First-principles data

Compound; Symmetry; System; lab value; Functional; Remark; Result
TaNb4C5; R-3m; +3% biaxial strain in the (0001) plane; -; LDA (VWN); -; calculated bandgap energy 0.00 eV
tetragonal NiCoSi2; P4/mmm; -; -; DFT (PBE); -; "density of states within about 0.2 eV of the Fermi energy 0.531 states/eV per atom; ⟨v_F⟩ 4.030 10⁵ m/s"
ThOSe; P4/nmm; -; -; DFT (PBEsol); without LO-TO splitting; highest phonon wavenumber at q = 0 (without LO–TO splitting) 441 cm⁻¹
orthorhombic SnMo3S8; Pmm2; -1.2% (010) biaxial strain; -; PBE+D3(BJ); -; "E(ε) − E(0) 3.885 meV atom⁻¹; average in-plane stress (σ_xx + σ_yy)/2 (tensile > 0) -2.722 GPa"
triclinic MnCuRbF6; P-1; -; -; PBE+U; -; average volume per atom 16.2 Å³/atom
half-Heusler SnPtTi; -; +3% (001) biaxial strain; unstrained SnPtTi (F-43m): volume = 19.48 Å³/atom (diffraction); DFT (PBEsol); -; average volume per atom 20.0 Å³/atom
cubic gallium(III) nitride; -; -; band gap = 3.3 eV (zincblende, low temperature); DFT (r2SCAN); -; calculated direct band gap 2.119 eV
monoclinic PtTiS4; P2/m; -; -; vdW-DF-C09; doubtful: it includes the strain energy of another functional's geometry; E_form -1.03 eV atom⁻¹